Compound & Space group & System & Method & Result & expt. \\
\hline
TaRuNiAl & F-43m & - & PBEsol & softest optical mode frequency at q = 0 (negative if unstable) 147.8 cm-1 & - \\
AlScCu₂O₂Te₂ & P4mm & - & HSE06 & softest optical mode frequency at q = 0 (negative if unstable) -27.48 cm-1 & - \\
LaMg₂Cu₂ & I4/mmm & - & PBEsol & softest optical mode frequency at q = 0 (negative if unstable) 101.7 cm-1 & - \\
TiRu₄Pt & F4̄3m & - & PBEsol & softest optical mode frequency at q = 0 (negative if unstable) -104.7 cm-1 & - \\
ordered In₀.₅Ga₀.₅As & Cm & +0.75% equibiaxial strain in (001) & r2SCAN & softest optical mode frequency at q = 0 (negative if unstable) 44.50 cm-1 & - \\
alpha-tantalum hemicarbide & P3̄m1 & +1.6% equibiaxial strain in (112̄0) & HSE06 & softest optical mode frequency at q = 0 (negative if unstable) 117.5 cm-1 & - \\
WZnAl₂ & I4̄m2 & -1% equibiaxial strain in (001) & SOGGA & softest optical mode frequency at q = 0 (negative if unstable) 140.4 cm-1 & - \\
HgSe (mercury selenide) & P3₂21 & -2.25% strain along [11̄00], no Poisson relaxation & HSE06 & softest optical mode frequency at q = 0 (negative if unstable) 27.90 cm-1 & - \\
Ga₂AlBP₄ & P3m1 & - & WC & softest optical mode frequency at q = 0 (negative if unstable) 64.85 cm-1 & - \\
AlTaO₄ (aluminum tantalate) & F4̄3m & - & PET-OMAD-S (machine-learned potential) & softest optical mode frequency at q = 0 (negative if unstable) 38.44 cm-1 & - \\
GePbCSn & Cc & 5 GPa & PBEsol & softest optical mode frequency at q = 0 (negative if unstable) 43.98 cm-1 & - \\
B19 TiPd & Pmma & +2.25% shear strain between [001] and [100] & SevenNet-l3i5 (machine-learned potential) & softest optical mode frequency at q = 0 (negative if unstable) 67.84 cm-1 & - \\
Mn₅Si & R32 & - & PBEsol & softest optical mode frequency at q = 0 (negative if unstable) 105.0 cm-1 & - \\
TiRu₂MoN₄ & P3m1 & - & r2SCAN & softest optical mode frequency at q = 0 (negative if unstable) -127.2 cm-1 & - \\
Rb4TeSe & P4/mmm & - & SevenNet-0 (machine-learned potential) & softest optical mode frequency at q = 0 (negative if unstable) 35.57 cm-1 & - \\
LaYMo2N6 & Pm & +1.2% uniaxial strain along [001] & PBEsol & softest optical mode frequency at q = 0 (negative if unstable) 51.21 cm-1 & - \\
GeS₂ (germanium disulfide) & Pnnm & - & vdW-DF2 & softest optical mode frequency at q = 0 (negative if unstable) -88.70 cm-1 & - \\
ordered Sr₀.₂₅Ca₀.₇₅S & P4/mmm & uniaxial strain ε = +1.5% along [110] & BEEF-vdW & softest optical mode frequency at q = 0 (negative if unstable) 71.96 cm-1 & - \\
Mg₂In & Immm & - & HSE06 & softest optical mode frequency at q = 0 (negative if unstable) 97.67 cm-1 & - \\
Fr₄AuBr₃ & Cmmm & - & PBEsol & softest optical mode frequency at q = 0 (negative if unstable) 17.60 cm-1; average ε∞ 3.090; mean long-wavelength refractive index 1.758 & - \\
Mg5SSe4 & Immm & at 6 GPa & r2SCAN & softest optical mode frequency at q = 0 (negative if unstable) 102.4 cm-1; lattice thermal conductivity (κxx + κyy + κzz)/3 at room temperature 11.89 W/(m K); directionally averaged lattice thermal conductivity at room temperature without isotope scattering 12.24 W/(m K) & - \\
ordered Ta₀.₂Nb₀.₈ & I4/mmm & - & PBEsol & softest optical mode frequency at q = 0 (negative if unstable) 60.34 cm-1; basal-plane ρe-ph at room temperature 18.09 μΩ cm; phonon-induced electrical resistivity in the c direction at room temperature 19.57 μΩ cm; electron-phonon coupling strength λ 1.237; mean free path le of conduction electrons at room temperature 2.563 nm & Ta0.2Nb0.8 (alloy, Im-3m): electron–phonon coupling constant 0.77 (by McMillan's formula, McMillan formula with mu*=0.13) \\
Hg₃ZnSeTe₃ & Pmm2 & - & Stillinger-Weber (force field) & softest optical mode frequency at q = 0 (negative if unstable) 39.79 cm-1 & - \\
NbWAl & Imma & - & PET-OMat-S (machine-learned potential) & softest optical mode frequency at q = 0 (negative if unstable) 80.67 cm-1 & - \\
CdZn3S4 & Amm2 & +0.8% biaxial strain in the (001) plane & r2SCAN & softest optical mode frequency at q = 0 (negative if unstable) 52.70 cm-1; average ε∞ 5.475; mean long-wavelength refractive index 2.340 & - \\
Mg₂Pb₃ & R3̄m & +2.4% shear deformation between [0001] and [112̄0] & PET-OMAD-S (machine-learned potential) & softest optical mode frequency at q = 0 (negative if unstable) 13.48 cm-1 & - \\
HfS₂ (hafnium disulfide) & R3̄m & 0.5 GPa & PET-OMat-S+D3(BJ) (machine-learned potential) & softest optical mode frequency at q = 0 (negative if unstable) 144.8 cm-1 & - \\
SrGe4Se5 & Immm & - & PBEsol & softest optical mode frequency at q = 0 (negative if unstable) -86.03 cm-1 & - \\
tetragonal calcium tungstate & - & 6 GPa & HSE06 & softest optical mode frequency at q = 0 (negative if unstable) 81.19 cm-1 & - \\
hexagonal FeGe & P6/mmm & +3% biaxial strain in the (10-10) plane & HSE06 & softest optical mode frequency at q = 0 (negative if unstable) 88.89 cm-1 & - \\
FeCo2Ga & Fm-3m & - & HSE06 & softest optical mode frequency at q = 0 (negative if unstable) 180.8 cm-1 & - \\
thortveitite (Sc2Si2O7) & C2/m & +1.5% biaxial strain in the (100) plane & PBEsol & softest optical mode frequency at q = 0 (negative if unstable) 138.2 cm-1; average ε∞ 3.594; mean long-wavelength refractive index 1.896 & unstrained Sc2Si2O7 (thortveitite, C2/m): refractive index 1.793 (single crystal, at 589 nm, middle principal value) \\